First-principles data

Sc2GeSb2Te7 (P-3m1) | vdW-DF-C09 | volume: 30.4 A^3/atom
GaAl6As6Sb (R3m), -1% (0001) biaxial strain | GFN1-xTB (tight binding) | volume: 22.3 A^3/atom
wurtzite copper(I) chloride (P63mc) | GGA-PBEsol | volume: 18.4 A^3/atom; vs experiment: volume 21.25 Å³/atom (diffraction)
FeGe3SeSTe2 (Pm) | GGA-PBE (remark: not the ground state) | volume: 25.1 A^3/atom
GaB2N2P (Imm2) | PET-OMAD-S (machine-learned potential) (remark: doubtful: it relaxed to a cell whose proportions differ from the given one's by over 8%) | volume: 13.7 A^3/atom
FeNi2As2O9 (P1) | PBE+U | volume: 14.2 A^3/atom
AgMnAsS3 (Cc) | MACE-MPA-0 (machine-learned potential) (remark: not the ground state) | volume: 22.3 A^3/atom
ruthenium cobalt silicide (RuCoSi4) (R-3m) | PET-OMat-S (machine-learned potential) | volume: 14.0 A^3/atom